At the CHGNet 0.3.0 (machine-learned potential) level, Ca3Hg2 [P4/mbm] (+0.75% isotropic strain within the (110) plane) shows a strain-induced change in total energy of 0.394 meV atom⁻¹ and an average in-plane stress (σxx + σyy)/2 (tensile > 0) of 0.274 GPa. According to SevenNet-l3i5 (machine-learned potential), NaLiTaNbO6 [C2] (+1% isotropic strain within the (100) plane) has a strain-induced change in total energy of 1.131 meV atom⁻¹ and an average in-plane stress (σxx + σyy)/2 (tensile > 0) of 1.306 GPa. At the SevenNet-l3i5 (machine-learned potential) level, fcc palladium shows a volume per atom of 15.5 A^3/atom. Experimentally, it has a volume of 14.75 Å³/atom (diffraction). At the PBE+D3(BJ) level, ReWS4 [P-6m2] (on the lattice of TaWS4) shows an avg. NN distance rNN of 2.408 angstrom and a ⟨dNN⟩ (Re site, 6-fold coordination) of 2.390 angstrom. According to DFT (PBEsol), TiMo3N4 [P2/m] has a formation energy per atom of -0.94 eV per atom. At the PET-MAD-S 1.6 (machine-learned potential) level, β-tin(II) sulfide shows a formation energy per atom of -0.48 eV per atom. In experiments on SnS (Pnma), the formation enthalpy is -100 kJ/mol (298 K). According to HSE06@PBE, cubic spinel zinc indate (-2.4% axial strain in the [001] direction) has a calculated minimum direct band gap of 2.654 eV. At the vdW-DF level, SnGeSe2 [Pmn2_1] shows a volume per atom of 30.3 A^3/atom. According to AM05, SrCa2F6 [P-3m1] has a calculated bandgap energy of 7.20 eV. At the DFT (PBE) level, akimotoite (magnesium metasilicate) (remark: doubtful) shows a hole effective mass mh* harmonically averaged over directions of 2.316 m_0. According to DFT (PBE), CsLiCuF4 [P4/mmm] has a crystallographic density Dx of 3.968 g/cc, an avg. NN distance rNN of 2.180 angstrom, a unit cell dimension a of 4.089 angstrom, a length of lattice vector c of 6.993 angstrom and a ⟨dNN⟩ (Cu site, 6-fold coordination) of 2.013 angstrom. According to MACE-MPA-0 (machine-learned potential), Ge3Si3N8 [Cc] (-0.75% isotropic strain within the (001) plane) has a strain-induced change in total energy of 1.529 meV atom⁻¹ and an average in-plane stress (σxx + σyy)/2 (tensile > 0) of -2.817 GPa.